DFT results

formula & space group & system & method & remark & atomic volume [Å³ per atom] & measured \\
\hline
Sn2GeSi5 & Cm & - & PBE & - & 24.4 & - \\
CdCoO$_2$ & R$\bar{3}$m & under biaxial strain of +2.4% in the (0001) plane & PBEsol & - & 11.1 & - \\
HfZr$_3$O$_8$ & C2/c & - & MACE-MPA-0 (machine-learned potential) & - & 11.7 & - \\
InB3As4 & P-43m & - & r2SCAN+D4 & - & 17.0 & - \\
ZrC & P63/mmc & - & PET-MAD-S 1.6 (machine-learned potential) & - & 13.9 & ZrC (Fm-3m): volume = 12.98 Å³/atom (298 K, diffraction) \\
antifluorite potassium chlorostannate & - & - & TPSS & - & 30.6 & volume = 27.64 Å³/atom (diffraction) \\
CuAl$_3$ & R$\bar{3}$m & under biaxial strain of +0.5% in the (11$\bar{2}$0) plane & PET-OMat-S (machine-learned potential) & - & 15.1 & - \\
Ga5AlAs6 & P3m1 & -0.8% uniaxial strain along [1-100] & GFN1-xTB (tight binding) & - & 23.6 & - \\
Mo$_6$CoAg & Pm$\bar{3}$ & - & EAM (force field) & - & 16.0 & - \\
InGaAl2P4 & R3m, #160 & uniaxial strain ε = +1.5% along [0001] & GFN1-xTB (tight binding) & - & 22.9 & - \\
orthorhombic disilver sulfate & - & under biaxial strain of -3% in the (100) plane & PET-OMAD-S+D3(BJ) (machine-learned potential) & - & 12.9 & unstrained Ag2SO4 (Fddd): volume = 13.40 Å³/atom (diffraction) \\
AgCuBr$_2$ & P3m1 & - & r2SCAN & - & 25.9 & - \\
Ag$_2$CuTi & P4/mmm & under 16 GPa & EAM (force field) & - & 14.6 & - \\
Ga$_3$N$_2$Sb & P3m1 & - & PET-MAD-S 1.6 (machine-learned potential) & - & 16.0 & - \\
GeSi15 & Amm2 & - & PBEsol & - & 20.3 & - \\
Mn5O8 & C2/m & -2.4% uniaxial strain along [010] & PBEsol & doubtful: this method may have relaxed the cell to another structure than the given one & 9.9 & unstrained Mn5O8 (C2/m): volume = 10.42 Å³/atom (diffraction) \\
rock-salt gadolinium(III) nitride & - & under biaxial strain of -0.5% in the (110) plane & PET-OMat-S (machine-learned potential) & - & 15.4 & unstrained GdN (Fm-3m): volume = 15.62 Å³/atom (diffraction) \\
SnIn$_2$Se$_4$ & I$\bar{4}$m2 & - & PBE & - & 27.6 & - \\
magnesium metasilicate & C2/m & under 6 GPa & PBE & - & 9.9 & MgSiO3 (Pbca) at ambient pressure: volume = 10.42 Å³/atom (diffraction) \\
Zr4Cr3N7 & C2/m & -2% uniaxial strain along [100] & PBEsol & - & 10.5 & - \\
Hf$_2$ZrTi$_2$N$_5$ & Imm2 & - & MACE-MPA-0 (machine-learned potential) & - & 11.1 & - \\
Ge3Si & P-6m2 & -2% uniaxial strain along [0001] & Tersoff (force field) & - & 21.7 & - \\
ZrMoN2 & P-6m2 & +0.5% uniaxial strain along [1-100] & PBE & - & 11.1 & - \\
titanium(IV) oxide(B) & - & under biaxial strain of +1.2% in the (010) plane & optB88-vdW & - & 12.3 & unstrained TiO2 (P42/mnm): volume = 10.40 Å³/atom (diffraction) \\
zinc-blende ZnS & F$\bar{4}$3m & - & Stillinger-Weber (force field) & - & 19.8 & volume = 19.84 Å³/atom (diffraction) \\
Tl2TeI6 & Fm-3m & - & MACE-MPA-0 (machine-learned potential) & - & 44.7 & Tl2TeI6 (P21/c): volume = 40.12 Å³/atom (diffraction) \\
Lu2Si2O7 & C2/m & -1.2% uniaxial strain along [100] & PBEsol & - & 12.5 & unstrained Lu2Si2O7 (C2/m): volume = 12.51 Å³/atom (293 K, diffraction) \\
HfZrSiGeO8 & I-4 & - & PET-OMAD-S (machine-learned potential) & - & 10.0 & - \\
NaBCl$_4$ & Cmcm & - & PBEsol & - & 24.1 & - \\
AgAuPdSn & Pm & - & PET-OMat-S (machine-learned potential) & - & 18.4 & - \\
TiVO$_4$ & P2$_1$/c & - & PBE & - & 10.3 & - \\
MnRuCo$_2$Pb$_2$ & P$\bar{3}$m1 & uniaxially strained by +0.75% along [1$\bar{1}$00] & PET-OMat-S (machine-learned potential) & - & 15.9 & - \\